Calculated properties

Task: estimate the RPA@r2SCAN result for CF2Sc2 (P-3m1).
Answer: enthalpy of formation -2.62 eV per atom

Task: estimate the HSE12s result for GaIn2AlN4 (Cmmm).
Answer: computed Eg (direct) 2.005 eV

Task: estimate the HSE12 result for BrI2Rb3 (P-3m1).
Answer: mean atomic volume 48.2 Å^3/atom

Task: estimate the rev-vdW-DF2 result for ordered Ba0.5Sr0.5Te (R3m).
Answer: electron effective mass 0.50 m_0

Q: What does DFT (PBEsol) give for HfIn2 (P4/mmm)?
A: The bulk modulus B0 is 80 GPa.

Task: estimate the r2SCAN+D3(BJ) result for Li2NaAuO (P4/mmm).
Answer: computed Eg (direct) 1.589 eV

Task: estimate the r2SCAN+D3(BJ)-ATM+SOC result for TlCdRhI6 (P312).
Answer: enthalpy of formation -0.72 eV per atom

Q: What does HISS give for Cd4O3S (I-42m) (at 12 GPa)?
A: The computed Eg (direct) is 2.305 eV.

Q: What does DFT-LDA give for Ga5N4Sb (Imm2)?
A: The electronic density of states near the Fermi level (within about 0.2 eV) is 0.111 states/eV per atom.

Q: What does r2SCAN+SOC give for CGe5PbSi (Pmm2)?
A: The electronic density of states near the Fermi level (within about 0.4 eV) is 0.096 states/eV per atom.

Q: What does DFT (PBEsol) give for LaO8TaTi2 (I-4m2)?
A: The static k value is 20.9.

Q: What does BEEF-vdW give for L12 Ir3V (under 6 GPa pressure)?
A: The mean atomic volume is 13.9 Å^3/atom.
Experiment gives Ir3V (Pm-3m) at ambient pressure a volume of 13.85 Å³/atom (diffraction).